formula; space group; case; theory; remark; result; measured
ScInN2; No. 166; under biaxial strain of +1% in the (0001) plane; PBEsol; -; calculated minimum direct band gap 1.524 eV; -
CuBiTe2; No. 160; -; AM05; -; "average DOS within approximately ±0.2 eV of the Fermi level 0.383 states/eV per atom; Fermi velocity averaged over the Fermi surface 4.205 10⁵ m/s"; -
ZrTaSi2; No. 26; -; PET-OMat-S (machine-learned potential); -; "GH 100.4 GPa; Young's modulus (Voigt–Reuss–Hill average) 250.9 GPa; highest zone-center phonon frequency of the computed cell 421.3 cm-1"; -
Be2Hf2AlSb; No. 187; -; PET-OMAD-S (machine-learned potential); -; V/N 16.1 Å3/atom; -
hcp elemental cadmium; -; -; AM05; -; "average DOS within approximately ±0.2 eV of the Fermi level 0.214 states/eV per atom; Fermi velocity averaged over the Fermi surface 13.75 10⁵ m/s"; -
BaTe3 (barium tritelluride); No. 113; -; vdW-DF2; -; V/N 40.6 Å3/atom; -
InY2AlN4; No. 156; -; PBEsol; -; bulk elastic modulus 129 GPa; -
3C-carborundum; No. 216; +2.4% [001] uniaxial strain; WC; -; V/N 10.5 Å3/atom; unstrained SiC (F-43m): volume 10.35 Å³/atom (diffraction)
TiPtS2Se2; No. 164; -; rev-vdW-DF2; -; "lattice parameter a 3.584 Å; cell parameter along the c axis 10.96 Å; crystal density 6.336 g cm⁻³; average distance from each atom to its closest neighbor 2.486 Å; smallest first-neighbour distance of sulfur 2.472 Å; d_max from S to its first coordination shell 2.472 Å"; -
Ni3Pt; Fm-3m; -; PBE; -; "crystal density 12.50 g cm⁻³; average distance from each atom to its closest neighbor 2.520 Å; lattice parameter a 5.820 Å; avg. NN distance at the Pt site (8 neighbors) 2.520 Å"; -
SnSi3; No. 42; +1.8% [100]/[001] shear strain; PBEsol; -; calculated VBM–CBM gap 0.00 eV; -
BaMnSn2; No. 139; -; PBE; -; "average DOS within approximately ±0.2 eV of the Fermi level 0.816 states/eV per atom; largest on-site spin moment 3.474 μ_B"; -
Cd2SSe; P3m1; +0.75% biaxial strain in the (0001) plane; r2SCAN; -; calculated minimum direct band gap 1.248 eV; -
CuPt-ordered Ga2PAs; No. 160; -; GFN1-xTB (tight binding); -; lowest zone-center optical phonon frequency (negative if imaginary) 58.96 cm-1; -
InB5N3Sb3; No. 5; -; PBE+D3(BJ); -; calculated minimum direct band gap 0.566 eV; -
ReWMo2O12; I4mm; +1.2% uniaxial strain along [001]; SCAN; doubtful; average DOS within approximately ±0.4 eV of the Fermi level 0.141 states/eV per atom; -
InAlN2; No. 156; under biaxial strain of -1% in the (11-20) plane; PET-OMat-S (machine-learned potential); -; V/N 13.1 Å3/atom; -
Li2TaSbO6; No. 146; -; PBE; -; effective mass of electrons 0.70 m_e; -
Zr3VS8; -; 2D sheet; PBE; -; "average DOS within approximately ±0.2 eV of the Fermi level 0.362 states/eV per atom; spin polarisation near the Fermi level 97.74 %; largest on-site spin moment 0.946 μ_B"; -
In3GaN4; No. 215; +1.5% biaxial (001) strain at constant perpendicular cell length; GFN1-xTB (tight binding); -; "E_strained − E_unstrained 3.942 meV atom⁻¹; mean in-plane normal stress in the tension-positive convention 2.537 GPa"; -
Ga6SSe2Te6; -; 2D sheet; r2SCAN; -; average DOS within approximately ±0.2 eV of the Fermi level 0.295 states/eV per atom; -
Si3GeO8; No. 1; -; r2SCAN; doubtful; orientationally averaged effective hole mass (harmonic average) 4.664 m_e; -
InSb (indium monoantimonide); No. 123; at a pressure of 1 GPa; PBEsol; without LO-TO splitting; highest-frequency Γ mode without LO–TO splitting 150 cm-1; InSb (zincblende, F-43m) at ambient pressure: highest zone-centre phonon 179.6 cm⁻¹ (300 K, polarized micro-Raman)
TiSi (titanium monosilicide); No. 166; -; r2SCAN; -; "average DOS within approximately ±0.2 eV of the Fermi level 0.750 states/eV per atom; Fermi velocity averaged over the Fermi surface 4.292 10⁵ m/s"; -
Pb2ScTaO6 (lead scandium tantalum oxide); No. 123; -; HSE03; -; calculated minimum direct band gap 2.893 eV; -
CdLaScO4; I4mm; -; PBEsol; -; orientationally averaged effective hole mass (harmonic average) 1.140 m_e; -
Ga3Al3As5Sb; No. 8; under biaxial strain of -1% in the (001) plane; PBE+D3(BJ); -; effective mass of electrons 0.07 m_e; -
Ga4AsSb3; No. 160; -; PBE; -; calculated VBM–CBM gap 0.00 eV; GaAs0.25Sb0.75 (alloy, F-43m): band gap 0.68 eV (polycrystal, 300 K, optical)
Fe7O8; R-3m; -; LDA; -; net magnetic moment μ 0.28 μB/atom; -
Mg3Cd5S7Se; No. 156; with the lattice vectors of Mg3Zn5S7Se; optB88-vdW; -; calculated VBM–CBM gap 1.54 eV; -
InAlAs2; P4/mmm; -; PBEsol; -; ΔEf -0.09 eV atom⁻¹; -
PbSe (lead monoselenide); No. 63; +2.4% [100] uniaxial strain; GFN1-xTB (tight binding); doubtful: it relaxed to a cell whose proportions differ from the given one's by over 8%; "E_strained − E_unstrained 2.910 meV atom⁻¹; uniaxial stress σ (positive in tension) 1.548 GPa"; -